At the r2SCAN+rVV10 level, ScK2SbTe4 in No. 10 shows a volume per atom of 33.6 Å3/atom.
According to r2SCAN, Fe3Ni12Al in P4/mmm has a volume per atom of 10.9 Å3/atom.
According to r2SCAN+U, Na2CaCoCl6 (sodium calcium cobalt chloride) in No. 146 has a volume per atom of 23.8 Å3/atom.
At the r2SCAN+rVV10 level, Rb2CdPuS4 (rubidium cadmium plutonium sulfide) in No. 10 shows a volume per atom of 26.5 Å3/atom.
According to r2SCAN, AgInW2O8 in C2/c has a volume per atom of 12.5 Å3/atom. As measured, AgInW2O8 (P2/c) has a volume of 12.95 Å³/atom (diffraction).
According to r2SCAN, YSc2Al in P4/mmm has a volume per atom of 23.7 Å3/atom.
At the r2SCAN level, MnFeB2 (manganese iron boride) in No. 11 shows a volume per atom of 8.2 Å3/atom.
According to r2SCAN, Hf2TiB2 in Immm has a volume per atom of 13.8 Å3/atom.
At the r2SCAN level, the Sc-Cu-Au compound Sc2CuAu3 in No. 99 shows a volume per atom of 17.5 Å3/atom.
At the r2SCAN+rVV10 level, ZnMnIn4Se8 (zinc manganese indium selenide) in No. 81 shows a volume per atom of 27.2 Å3/atom.
At the r2SCAN level, the Y-Ru-Sn compound YRuSn2 in No. 63 shows a volume per atom of 21.6 Å3/atom.
At the r2SCAN level, the Ti-Ta-Ir compound TiTa2Ir3 in No. 65 shows a volume per atom of 15.5 Å3/atom.
At the r2SCAN level, AgCu4P3O12 in No. 15 shows a volume per atom of 11.3 Å3/atom.
At the r2SCAN level, Zn3(PO4)2·H2O in No. 14 shows a volume per atom of 11.0 Å3/atom.
According to r2SCAN+U, FeSnIrO6 in P-31c has a volume per atom of 11.0 Å3/atom.
According to r2SCAN, CaP2O6 in No. 9 has a volume per atom of 12.8 Å3/atom. As measured, it has a volume of 12.78 Å³/atom (273 K, diffraction).